Simulation summary

LiSnAs(10-11) surface (space group R-3m), 3.6-Å-thick slab | PBEsol | specific surface energy 0.51 J m⁻²
ZrSc3Co8Al4 (space group Pm-3m) | MACE-MPA-0 (machine-learned potential) | bulk modulus B 153 GPa
orthorhombic WCl2Br2 (space group No. 71), neutral W on the Br site (site 1 of 2), 30-atom cell | B3LYP (remark: doubtful) | calculated width of the largest electronic gap close to EF 1.040 eV | calculated gap between the highest occupied and lowest unoccupied levels 1.040 eV
LaCO(010) surface (space group C2/m), 7.9-Å-thick slab | HSE06@PBE | ionization energy 5.42 eV
BaMg2Ge2 (space group I4/mmm) | PET-OMat-S (machine-learned potential) | mean atomic volume 25.2 Å3/atom; vs lab value: volume 24.71 Å³/atom (diffraction)
Ag2HgGeSe3Te (space group Cm) | r2SCAN+SOC (remark: doubtful: it includes the strain energy of another functional's geometry) | formation energy per atom -0.22 eV/atom
Ti2NbPd(110) surface (space group P4/mmm), 4.5-Å-thick slab | HSE06 | E_vac − EF 4.14 eV
Ba2NiSbO6 (space group Fm-3m), tin atom occupying an antimony lattice site (Sn(Sb)), 1 of 4 replaced | LDA | mean density of states in a window of roughly ±0.4 eV centred on EF 0.585 states/eV per atom